r2SCAN+rVV10 gives Mg4ReRu3B16 in Pm a magnetic moment per atom of 0.00 μ_B/atom.

DFT-r2SCAN gives PdPtBe4B4 in Pmmm a magnetic moment per atom of 0.00 μ_B/atom.

DFT-r2SCAN gives Be2Al2O5 in Pna21 a magnetic moment per atom of 0.00 μ_B/atom.

DFT-r2SCAN predicts that B2CoO6Sc in R-3 has a magnetic moment per atom of 0.00 μ_B/atom.

DFT-r2SCAN gives BaNb3S6 in P-62m a magnetic moment per atom of 0.00 μ_B/atom.

r2SCAN+rVV10 predicts that BaMn2OTe2 in Pmmn has a magnetic moment per atom of 0.00 μ_B/atom.

DFT-r2SCAN gives SeTe2 in P21212 a magnetic moment per atom of 0.00 μ_B/atom.

r2SCAN+rVV10 gives FKO in I4mm a magnetic moment per atom of 0.00 μ_B/atom.

DFT-r2SCAN predicts that BMn in Cmcm has a magnetic moment per atom of 1.04 μ_B/atom. In experiments on it, the saturation moment per atom is 0.77 μB (10 K, vibrating-sample magnetometry).

DFT-r2SCAN predicts that rock salt NZr in Fm-3m has a magnetic moment per atom of 0.00 μ_B/atom.

DFT-r2SCAN gives Hf2Nb8ScTa4 in I4/m a magnetic moment per atom of 0.00 μ_B/atom.

HSE06+D3 predicts that As4Ga2SnZn in I-42m has a magnetic moment per atom of 0.00 μ_B/atom.

DFT-r2SCAN gives AsLa4S3 in I4/mmm a magnetic moment per atom of 0.00 μ_B/atom.

DFT-HSE06 gives AlO6TeY in P312 a magnetic moment per atom of 0.00 μ_B/atom.

DFT-r2SCAN predicts that B11SiZr6 in P-62m has a magnetic moment per atom of 0.00 μ_B/atom.

r2SCAN+U predicts that FeGeO3F in Amm2 has a magnetic moment per atom of 0.00 μ_B/atom.